Within WC, Mo2Si5C7 (space group R3m, rhombohedral) is found to have a density of states within about 0.4 eV of the Fermi energy of 0.268 states/eV per atom.

Within HSE12s, Mn substituting for Ti in corundum-type Ti2O3 (space group R-3c) (1 in 16) (remark: doubtful: the run may have ended in a false, metastable or unconverged electronic or spin state) is found to have a net magnetic moment of the simulation cell (spin only) of 3 μB.

An Al-on-Mg substitution (Al_{Mg}) (next to 3 Ir and 5 Rh) in Mg4IrRh3 (space group R-3m, rhombohedral) (substitution level 1/16) was studied in DFT-LDA (remark: doubtful: it includes the strain energy of another functional's geometry), where its substitution energy equals -1.81 eV.

Within DFT (r2SCAN), a Nb-on-Mo substitution (Nb_{Mo}) (site 2 of 2) in Mo2Ru3Co3 (space group P-6m2, hexagonal) (substitution level 1/6) is found to have a density of states within about 0.4 eV of the Fermi energy of 0.898 states/eV per atom.

Within DFT-LDA, Rh substituting for Cu in delafossite ScCuO2 (space group R-3m) (1 in 13) (remark: doubtful) is found to have a calculated maximum gap around the Fermi energy of 1.465 eV and a calculated gap between the highest occupied and lowest unoccupied levels of 0.000 eV. Measurements on undoped ScCuO2 (3-layer polytype, R-3m) find an optical gap of 3.88 eV (powder, UV-vis absorption spectra).

The neutral Sn vacancy (V_{Sn}) in Mg4Ag3Sn (space group R-3m, rhombohedral) (supercell size: 32 atoms) was studied in DFT (r2SCAN), where its density of states within about 0.4 eV of the Fermi energy equals 0.288 states/eV per atom.

Within hybrid DFT (HSE06), Ge substituting for Ta in B-Ta2O5 (space group C2/c) (1 in 8) is found to have a lattice parameter a of 12.78 angstrom, a cell parameter along the b axis of 4.847 angstrom, a c-axis lattice parameter of 5.497 angstrom, an average distance from the dopant site to its 6 nearest neighbors of 1.904 angstrom and a volume change per atom of -1.438 %.

Pt substituting for Ir (13-fold site) in Ti5MnIr6 (space group Immm) (1 in 12) was studied in vdW-DF-cx, where its substitution energy equals 0.00 eV.

HfTa6Mo2 (space group C2/m, monoclinic) was studied in hybrid DFT (HSE06), where its calculated band gap equals 0.00 eV.

Within DFT (PBEsol), a C-on-N substitution (C_{N}) in antiperovskite Co4N (substitution level 1/8) is found to have a density of states within about 0.4 eV of the Fermi energy of 1.224 states/eV per atom, a spin polarization near the Fermi level of -68.56 %, a net magnetic moment of the simulation cell (spin only) of 48.99 μB and a largest single-site spin moment (m_max) of 1.939 μB.

The (11-20) facet of PtNi2Si3 (space group R3m, rhombohedral) (thickness t = 3.7 Å) was studied in HSE12 (remark: doubtful: it includes the strain energy of another functional's geometry), where its E_surf equals 1.39 J m-2.

Within DFT (r2SCAN), a W-on-Pu substitution (W_{Pu}) in PuSb (space group Fm-3m, cubic) (with 25% tungsten) is found to have a density of states within about 0.4 eV of the Fermi energy of 1.269 states/eV per atom, a spin polarization near the Fermi level of 91.88 %, a net magnetic moment of the simulation cell (spin only) of 17.95 μB and a largest single-site spin moment (m_max) of 4.890 μB.

Within DFT (PBEsol), Pb2TeSe (space group Pmmm, orthorhombic) is found to have a formation enthalpy of -0.44 eV atom⁻¹.

Within SCAN, an In-on-Co substitution (In_{Co}) in Co2ZrSi2 (space group I4/mmm, tetragonal) (with 25% indium) is found to have a density of states within about 0.4 eV of the Fermi energy of 0.478 states/eV per atom.

Within hybrid DFT (HSE06), the neutral O interstitial (O_{i}) in elpasolite Cs2NaInBr6 (supercell size: 30 atoms) is found to have a calculated maximum gap around the Fermi energy of 3.219 eV and a calculated gap between the highest occupied and lowest unoccupied levels of 3.219 eV.

Mg3La4 (space group P2/m, monoclinic) was studied in DFT (r2SCAN), where its density of states within about 0.4 eV of the Fermi energy equals 1.258 states/eV per atom.

Within DFT (PBEsol), the (100) surface of Rb2SiH5F (space group I4mm) (5.7 Å film) is found to have a VBM depth below vacuum of 4.28 eV.

Within DFT (PBEsol), Cd2STe (space group R3m, rhombohedral) is found to have a mean atomic volume of 29.0 Å3/atom.

Al3GaPSb3 (space group Pm, monoclinic) was studied in PET-OMat-S (machine-learned potential), where its Voigt–Reuss–Hill shear modulus equals 29.36 GPa, its isotropic Young's modulus in the Voigt–Reuss–Hill (VRH) scheme equals 74.15 GPa, its max. Γ phonon freq. (computed cell) equals 407.5 cm-1, its energy relative to the composition-weighted average of Ga4PSb3 and Al4PSb3 in their R3m forms equals 13.03 meV atom⁻¹, its Poisson's ratio from the Hill-averaged bulk and shear moduli equals 0.263 and its Vickers hardness (empirical model) equals 4.433 GPa.

Within DFT (r2SCAN), ZrCoC (space group P-62m, hexagonal) is found to have a lattice parameter a of 6.036 angstrom, a c-axis lattice parameter of 3.258 angstrom, a mass density of 7.857 g/cm^3, a nearest-neighbor distance averaged over all atoms of 2.306 angstrom and a smallest interatomic separation of 2.178 angstrom.

Within r2SCAN+SOC, the (100) facet of Ti5Pd (space group Cmmm, orthorhombic) (thickness t = 4.4 Å) is found to have a density of states within about 0.2 eV of the Fermi energy of 1.869 states/eV per atom.

A N-on-O substitution (N_{O}) in CrSnO2 (space group R-3m, rhombohedral) (substitution level 1/14) was studied in DFT (r2SCAN) (remark: doubtful), where its net magnetic moment of the simulation cell (spin only) equals 20.82 μB.

Within rVV10, a nanosheet of Na2ZrCl6 (space group R-3, rhombohedral) (3L) (remark: doubtful) is found to have a conduction-band effective mass of 2.45 m_e.

Within TM, neutral Si on the Ir site (Si_{Ir}) (site 1 of 3) in Ca2TaIr4Si3 (space group P-4m2, tetragonal) (vs. pure elements, 30 atoms/cell) (remark: doubtful: it includes the strain energy of another functional's geometry) is found to have a ΔE_f of 1.75 eV.